Task: estimate the DFT-r2SCAN result for La2Co3Al9 (space group No. 63).
Answer: average volume per atom 16.6 Å^3/atom

Task: estimate the DFT-HSE06 result for CuPt-ordered InGaP2.
Answer: average volume per atom 23.0 Å^3/atom

Task: estimate the r2SCAN+rVV10 result for Y3S4 (space group No. 220).
Answer: average volume per atom 20.4 Å^3/atom

Task: estimate the DFT-r2SCAN result for Mn5Co6Ge (space group Immm).
Answer: average volume per atom 11.5 Å^3/atom

Q: What does DFT-r2SCAN give for LiCuSe (space group No. 216)?
A: The average volume per atom is 16.3 Å^3/atom.

Task: estimate the DFT-r2SCAN result for InBi2 (space group No. 129).
Answer: average volume per atom 32.1 Å^3/atom

Q: What does DFT-HSE06 give for K3GaO3 (space group No. 176)?
A: The average volume per atom is 20.5 Å^3/atom.

Task: estimate the r2SCAN+U result for NiAu2GeO4 (space group No. 10).
Answer: average volume per atom 11.9 Å^3/atom

Q: What does DFT-r2SCAN give for ZrZnGa4Al10 (space group No. 123)?
A: The average volume per atom is 16.2 Å^3/atom.

Q: What does DFT (LDA) give for LaTiN2 (space group No. 129)?
A: The average volume per atom is 13.7 Å^3/atom.

Task: estimate the DFT-r2SCAN result for Sc4SnSb3 (space group No. 221).
Answer: average volume per atom 25.5 Å^3/atom

Task: estimate the r2SCAN+rVV10 result for Na2MgSiS4 (space group No. 7).
Answer: average volume per atom 21.6 Å^3/atom

Q: What does r2SCAN+U give for Li6Mg3CrGe2O12 (space group No. 1)?
A: The average volume per atom is 10.9 Å^3/atom.

Q: What does DFT-r2SCAN give for La4NdO3 (space group No. 194)?
A: The average volume per atom is 22.6 Å^3/atom.

Measurements on CuCoO2 (R-3m) find a volume of 10.05 Å³/atom (diffraction).
Q: What does r2SCAN+U give for 2H-CuCoO2?
A: The average volume per atom is 9.8 Å^3/atom.

Q: What does DFT-HSE06 give for AgCuB2S4 (space group No. 82)?
A: The average volume per atom is 15.2 Å^3/atom.